Calculated properties

Task: estimate the r2SCAN+D3(BJ) result for α-F2Kr [I4/mmm, tetragonal].
Answer: density 3.692 g/cm3, average nearest-neighbour interatomic distance 1.902 Å, lattice parameter c 6.494 Å and minimum pair distance r_min around Kr sites 1.902 Å
When it is measured, a = 4.179, c = 6.489 Å (single crystal, 148 K, single-crystal X-ray diffraction). When F2Kr (tetragonal) is measured, the density is 3.24 g/cm³ (298 K).

Task: estimate the DFT (PBEsol) result for Li3AuCl4 [R3m].
Answer: density 3.534 g/cm3, average nearest-neighbour interatomic distance 2.344 Å, cell parameter a 3.867 Å, lattice parameter c 39.14 Å and average nearest-neighbor distance at the 4-coordinate Au site 2.551 Å

Q: What does r2SCAN meta-GGA give for Ir6TaW [P-6m2, hexagonal]?
A: The density is 21.44 g/cm3, the average nearest-neighbour interatomic distance is 2.724 Å, the cell parameter a is 5.537 Å, the lattice parameter c is 4.428 Å and the average nearest-neighbor distance at the 12-coordinate W site is 2.749 Å.

Task: estimate the r2SCAN meta-GGA result for SeSnSr3 [Pm-3m, cubic].
Answer: density 3.935 g/cm3, average nearest-neighbour interatomic distance 3.136 Å, cell parameter a 5.792 Å and average nearest-neighbor distance at the 6-coordinate Se site 2.896 Å

Task: estimate the HSE06 hybrid DFT result for AlLiMg2Se4 [I-4, tetragonal].
Answer: density 3.354 g/cm3, average nearest-neighbour interatomic distance 2.462 Å, cell parameter a 5.808 Å, lattice parameter c 11.69 Å and average nearest-neighbor distance at the 4-coordinate Mg site 2.580 Å

Q: What does r2SCAN meta-GGA give for O4TaTi [Cmc2_1, orthorhombic]?
A: The density is 6.531 g/cm3, the average nearest-neighbour interatomic distance is 1.921 Å, the cell parameter a is 3.688 Å, the cell parameter along the b axis is 15.78 Å, the lattice parameter c is 5.118 Å and the average nearest-neighbor distance at the 9-coordinate Ti site is 2.435 Å.

Task: estimate the r2SCAN meta-GGA result for Hg3MgSe4 [R3m, rhombohedral].
Answer: density 6.792 g/cm3, average nearest-neighbour interatomic distance 2.641 Å, cell parameter a 4.343 Å, lattice parameter c 42.30 Å and average nearest-neighbor distance at the 4-coordinate Se site 2.655 Å

Task: estimate the HSE06 hybrid DFT result for F6MnPbZn [P312, trigonal].
Answer: density 5.340 g/cm3, average nearest-neighbour interatomic distance 2.109 Å, cell parameter a 5.503 Å, lattice parameter c 5.235 Å and average nearest-neighbor distance at the 6-coordinate Pb site 2.492 Å